AuInTe₂ (P2₁), (1 0 0) face, 20.5 Å thick film
functional: DFT-HSE06
VBM depth below vacuum: 5.45 eV

La₄CoBi₂ (Cmmm)
functional: DFT-PBEsol
heat of formation: -0.64 eV/atom

PtCoRh4Al6 (Amm2)
functional: GAM
remark: doubtful: it includes the strain energy of another functional's geometry
mixing energy relative to PtCo₅Al₆ and PtRh₅Al₆ in the Cmmm structure: 10.60 meV/atom

Ni₃In (I4/mmm)
functional: DFT-PBEsol
heat of formation: -0.08 eV/atom
observed: Ni3In (P63/mmc): formation enthalpy = -47.1 kJ/mol (at 298 K)

MgRh₄Se₈ (F4̄3m), (0 0 1) face, 15.6 Å thick film
functional: DFT (LDA)
electronic DOS in a window of about ±0.2 eV centered on the Fermi energy: 0.617 states/eV per atom

Pt₂AuTe₃ (P3̄m1)
functional: DFT-r2SCAN
unit-cell parameter a: 7.923 Å
lattice parameter c: 5.240 Å

Hg3Zn5S4Te4 (Pm), neutral S-on-Hg antisite (next to 4 S), 32-atom cell
functional: ωB97X
theoretical largest gap near EF: 5.120 eV
theoretical HOMO-LUMO energy gap ΔEHL: 5.120 eV

NbVW₂ (F4̄3m), substitutional Fe impurity at the W site (Fe(W)) (next to 4 V and 4 W), with 12.5% iron
functional: DFT-PBEsol
electronic DOS in a window of about ±0.4 eV centered on the Fermi energy: 0.709 states/eV per atom

SrO₃ (Aea2)
functional: sX-LDA
theoretical direct gap Eg,dir: 4.546 eV

sillimanite (Al₂SiO₅) (Pnma), substitutional vanadium impurity at the Si site, 1-in-4 replacement
functional: HISS
theoretical HOMO-LUMO energy gap ΔEHL: 4.357 eV
net spin magnetic moment per cell: 1 μB
largest single-site spin moment (m_max): 0.772 μB

NbCo₃Ni₃Al (Amm2), substitutional Ge impurity at the Al site (GeAl), 1-in-4 replacement
functional: r²SCAN+rVV10
substitutional energy: 0.91 eV

PdHg (P2₁3), (0 0 1) face, 5.2 Å thick film
functional: HSEsol+SOC
work function: 4.49 eV

ScPtAg (P4/nmm), (1 0 0) face, 8.7 Å thick film
functional: TM
work function: 3.86 eV

VMo (P4/nmm), (100) surface, 12.2 Å film
functional: MS-B86bl
remark: doubtful: it includes the strain energy of another functional's geometry
surface energy: 3.33 J/m^2

Ta2VO6 (P42/mnm)
functional: DFT-r2SCAN
remark: not the ground state
unit-cell parameter a: 4.773 Å
lattice parameter c: 9.105 Å
observed: a = 4.667, c = 9.129 Å (diffraction)

ScSb3Se4Te2 (Cm)
functional: r²SCAN+D3(BJ)
orientationally averaged effective hole mass (harmonic average): 0.841 mₑ

PdSi7O16 (P1), far pair
functional: DFT-PBEsol
remark: doubtful: the cells may differ in a second way, such as a distortion that only some of them made, so their differences needn't come from the stated change
pair association energy (negative favors association): -0.261 eV

MgB4 (Pnma)
functional: DFT-r2SCAN
unit-cell parameter a: 5.480 Å
unit cell dimension b: 4.380 Å
lattice parameter c: 7.402 Å
observed: a = 5.464, b = 4.428, c = 7.472 Å (diffraction, on the paper's own axes)

Sc2Sb2Se3Te3 (Cm), sheet, 2 layers
functional: HSE06+D3(BJ)
remark: doubtful
VBM depth below vacuum: 4.35 eV

Zr₄N (Pm3̄m), substitutional C impurity at the N site (CN), 1-in-8 replacement
functional: SevenNet-0 (machine-learned potential)
substitutional energy: 2.14 eV

ZrCoSi (Pnma), (010) surface, 5.7 Å film
functional: DFT-HSE06
work function: 4.24 eV

Zn₃In₂Ge₃N₈ (Pm), neutral N vacancy (VN) (site 6 of 8), 32-atom host supercell, chemical potentials taken from the elemental phases
functional: vdW-DF2
remark: doubtful: it includes the strain energy of another functional's geometry
defect formation energy: 0.76 eV

Rh₃CoGa₄ (P4/mmm), (1 1 0) face, 6.3 Å thick film
functional: DFT-HSE06
magnetization M: 0.18 μB per atom

Pt2NiCu4 (C2/m)
functional: DFT-PBEsol
mean atomic volume: 12.5 Å³ per atom

TiMo₅Al₂ (P4̄m2), substitutional Zn impurity at the Al site (ZnAl), with 25% zinc
functional: WC
electronic DOS in a window of about ±0.4 eV centered on the Fermi energy: 0.797 states/eV per atom

Ni₃AuInBi (P3m1), neutral Ni vacancy (VNi) (next to 2 Au, 3 Bi, 3 In and 6 Ni), 36-atom host supercell, chemical potentials taken from the elemental phases
functional: r²SCAN+rVV10
defect formation energy: -0.53 eV

LaY₃S₆ (P2₁/m), (0 1 0) face, 6.0 Å thick film
functional: PET-OMAD-S (machine-learned potential)
surface energy: 0.83 J/m^2

Y₃CuO (Cmcm), neutral Cu vacancy (VCu), periodic cell with 30 atoms
functional: r²SCAN+rVV10
electronic DOS in a window of about ±0.4 eV centered on the Fermi energy: 0.771 states/eV per atom

gamma-TiCu (P4/nmm), substitutional Ta impurity at the Ti site (TaTi), 1-in-16 replacement
functional: DFT-HSE06
substitutional energy: 0.28 eV

RaAg₂SnSe₄ (I222)
functional: DFT-HSE06
mean atomic volume: 30.0 Å³ per atom

In₂BiO₅ (C2/c), (1 1 0) face, 10.0 Å thick film
functional: DFT-PBEsol
remark: doubtful: the cells may differ in a second way, such as a distortion that only some of them made, so their differences needn't come from the stated change
theoretical bandgap: 1.09 eV

USiSe (I4/mmm), substitutional Bi impurity at the Se site (BiSe), with 25% bismuth
functional: DFT (LDA)
electronic DOS in a window of about ±0.4 eV centered on the Fermi energy: 1.867 states/eV per atom
near-EF spin polarization: 48.90 %
net spin magnetic moment per cell: 4.86 μB
largest single-site spin moment (m_max): 1.455 μB